Calculated properties

PET-MAD-S 1.6 (machine-learned potential) predicts that palladium sulfide (Pd3S) in Cmcm (-1.5% uniaxial strain parallel to [100]) has a mean atomic volume of 15.8 A^3/atom.
MACE-MPA-0 (machine-learned potential) gives Ag3Sn intermetallic in P63/mmc a mean atomic volume of 19.5 A^3/atom. When Ag3Sn (Pmmn) is measured, the volume is 18.49 Å³/atom (diffraction).
HSE06 gives ordered Ta0.25Nb1.75N in P3m1 a mean atomic volume of 13.4 A^3/atom.
optB88-vdW predicts that Zr3Ir2Cu intermetallic in Cmmm has a mean atomic volume of 17.6 A^3/atom.
SevenNet-0 (machine-learned potential) predicts that VMnAl2 intermetallic in P4/mmm has a mean atomic volume of 13.9 A^3/atom.
HSE06+D3 gives As2S2Se in R-3m ((0001) plane strained biaxially by +1.5%) a mean atomic volume of 21.5 A^3/atom.
PBEsol predicts that BeSn2ZnTe4 in C2/m (-1% biaxial strain in the (001) plane) has a mean atomic volume of 25.2 A^3/atom.
PBEsol gives SnPbSi4CGe5 in R3 ((0001) plane strained biaxially by +1.6%) a mean atomic volume of 21.8 A^3/atom.
PET-OMat-S (machine-learned potential) predicts that CePd2Al3In5 in Cm (-1.5% biaxial strain in the (100) plane) has a mean atomic volume of 21.4 A^3/atom.
TPSS gives CsCl-type MgO (at 8 gigapascals) a mean atomic volume of 8.8 A^3/atom. Experimentally, MgO (Fm-3m) at ambient pressure has a volume of 9.33 Å³/atom (diffraction).
PBEsol gives Ag8In intermetallic in I4/mmm a mean atomic volume of 17.1 A^3/atom.
r2SCAN predicts that sodium beryllium tin phosphide (Na2BeSnP2) in P3m1 has a mean atomic volume of 21.3 A^3/atom.
PBEsol predicts that RhN2 in Pnnm (+0.8% uniaxial strain along [010]) has a mean atomic volume of 9.1 A^3/atom.
HSE06 predicts that Ta5Au3 in P4/mmm has a mean atomic volume of 17.5 A^3/atom.
r2SCAN predicts that Co3Pt2Fe3 intermetallic in R-3m has a mean atomic volume of 12.8 A^3/atom.
PET-OMat-S (machine-learned potential) predicts that calcium europium aluminum germanide (CaEu2Al6Ge6) in P-31m has a mean atomic volume of 22.2 A^3/atom.